Computed values

Calculations on ordered MgSe₀.₈Te₀.₂ (space group I4̄m2, #119) with PET-MAD-S 1.6 (machine-learned potential) yield a cell volume per atom of 27.7 Å³/atom.
Calculations on Ba₂TiSnO₆ (barium titanium tin oxide) (space group P4/mmm, #123) (under biaxial strain of +2% in the (110) plane, other dimensions fixed) with r2SCAN (remark: doubtful) yield a hole eff. mass (directional harmonic avg.) of 1.221 mₑ.
Calculations on a sheet of BiSbSe₃ (isotropic in-plane strain of +1%) with PET-MAD-S 1.6 (machine-learned potential) (remark: without LO-TO splitting) yield a highest Γ-point phonon frequency of 196 1/cm.
Calculations on intermetallic Ni₄Al₃Pt (space group Im3̄m, #229) with PET-OMat-S (machine-learned potential) (remark: without LO-TO splitting) yield a highest Γ-point phonon frequency of 326 1/cm.
With PBE, we obtain for cubic Ba₂BiTaO₆ (+2% uniaxial deformation along [001]) a cell volume per atom of 16.5 Å³/atom.
With PBEsol, we obtain for HfCrC (space group Pnma) a cell volume per atom of 12.8 Å³/atom.
Calculations on Zn₃InGaO₆ (zinc indium gallium oxide) (space group R3m, #160) (+1.2% equibiaxial strain in (0001)) with LDA yield a hole eff. mass (directional harmonic avg.) of 1.023 mₑ, a strain energy per atom of 2.806 meV atom⁻¹ and a ⟨σ∥⟩ (tension positive) of 3.201 GPa.
Calculations on Ga₂B₂N₃As (space group Pmm2, #25) with LDA yield a hole eff. mass (directional harmonic avg.) of 1.312 mₑ.
Calculations on KNaWCl₆ (potassium sodium tungsten chloride) (space group F4̄3m, #216) with PBEsol yield an E_form of -1.27 eV atom⁻¹.
Calculations on MnFeCo4Ni2 (space group P3m1) (+2% biaxial strain in the (0001) plane) with PBEsol yield a DOS within ~0.2 eV of EF of 1.138 states/eV per atom, a near-EF spin polarization of -31.95 %, a maximum atom-resolved spin moment of 2.397 μB, a strain energy per atom of 12.36 meV atom⁻¹ and a ⟨σ∥⟩ (tension positive) of 8.935 GPa.
Calculations on Y2Sc2InN5 (space group R3m) with AM05 yield an electron effective mass of 0.33 mₑ.
With PET-OMat-S (machine-learned potential), we obtain for GeSi2O6 (space group C2) (-1% biaxial strain in the (001) plane) a cell volume per atom of 13.4 Å³/atom.
With optB88-vdW, we obtain for ordered Si₀.₅Ge₀.₅ (space group F4̄3m, #216) (fixed SiSn cell) a bulk modulus of 15 GPa.
With PBE+D3(BJ), we obtain for 3R-indium monoselenide (+0.8% uniaxial deformation along [112̄0]) a length of lattice vector a of 4.038 Å, a c-axis length of 24.85 Å, a mass density of 5.473 g cm⁻³, an average nearest-neighbor distance of 2.661 Å, a shortest In nearest-neighbour distance of 2.660 Å and a longest In bond length in the first coordination shell of 2.794 Å. In the lab, unstrained InSe (rhombohedral, R3m) shows a = 4.02, c = 25.05 Å and a density of 5.59 g/cm³.
Calculations on YCu2GaO4 (space group P-3m1) (on the lattice of ScCu2GaO4) with PBE yield a calculated smallest direct gap of 1.863 eV.
With MACE-MPA-0 (machine-learned potential), we obtain for Ba₂CuTeO₆ (space group I4/mmm, #139) (+2% equibiaxial strain in (110)) (remark: doubtful: it relaxed to a cell whose proportions differ from the given one's by over 8%) a cell volume per atom of 14.9 Å³/atom. As measured, unstrained Ba2CuTeO6 (I4/m) has a volume of 13.50 Å³/atom (diffraction).